DFT results

| compound | space group | case | method | result | observed |
|---|---|---|---|---|---|
| Li2SeO4·H2O | P21 | - | HSE | calculated direct band gap 6.44 eV | - |
| Rh5NiVHf | P4/mmm, tetragonal | element: Ni | r2SCAN, with a core hole | mean E_B(Ni 2p3/2) with the core hole included 852.27 eV; site-to-site spread in Ni 2p3/2 binding energy (max − min) 0.00 eV | - |
| Mg2SrAs2 | P-3m1, trigonal | - | HSE | calculated direct band gap 2.33 eV; ρ 3.79 g cm⁻³; decomposition energy (negative if stable) -123 meV atom⁻¹ | - |
| BiY2I2 | P-3m1, trigonal | - | r2SCAN+rVV10 | ρ 6.03 g cm⁻³; decomposition energy (negative if stable) -9 meV atom⁻¹; E_coh 4.19 eV atom⁻¹; N(E_F) 0.31 per eV per atom | - |
| NaSrGaH6 | F-43m | - | r2SCAN+rVV10 | ρ 2.29 g cm⁻³; decomposition energy (negative if stable) 282 meV atom⁻¹; E_coh 2.29 eV atom⁻¹ | - |
| Ba2LiSbTe | P-6m2, hexagonal | - | r2SCAN, of the electrons alone, at long wavelengths | birefringence Δn 0.008; refractive index 2.604 | - |
| Zn4B6O13 | I-43m, cubic | - | r2SCAN+rVV10 | lowest optical phonon frequency at Γ 135 cm⁻¹; highest zone-centre vibrational frequency including the LO shift 1185 cm⁻¹ | - |
| delafossite FeAgO2 | R-3m, rhombohedral | - | r²SCAN | m_e* 1.51 m_0 | - |
| Al2ZnZr | P4/mmm, tetragonal | - | GGA-PBEsol | electrical resistivity at 300 K 6 uOhm cm | - |
| HgAs2O6 | P-31m | - | r²SCAN | ρ 7.16 g cm⁻³; decomposition energy (negative if stable) -55 meV atom⁻¹; E_coh 3.72 eV atom⁻¹ | - |
| B2 NiAl | Pm-3m | - | r²SCAN | r2SCAN square-wire resistivity ρ (w = 8 nm, T = 300 K) 15.1 uOhm cm | - |
| PdZrHfN | Cmcm, orthorhombic | - | r²SCAN | V/N 15 Å^3/atom | - |
| ThB6 | Pm-3m, cubic | - | r²SCAN | V/N 10 Å^3/atom | volume = 9.94 Å³/atom (diffraction) |
| As2Se3 | C2, monoclinic | - | r2SCAN+rVV10 | calculated direct band gap 1.10 eV | As2Se3 (phase not stated): smallest direct gap = 2.2 eV (single crystal, optical absorption and photoconduction) |
| tetragonal SiS2 | I-42d | - | HSE | calculated band gap 4.0 eV | - |
| Ru2Th | Fd-3m, cubic | - | r2SCAN, from the optical spectrum | conduction-electron plasma energy 3.01 eV | - |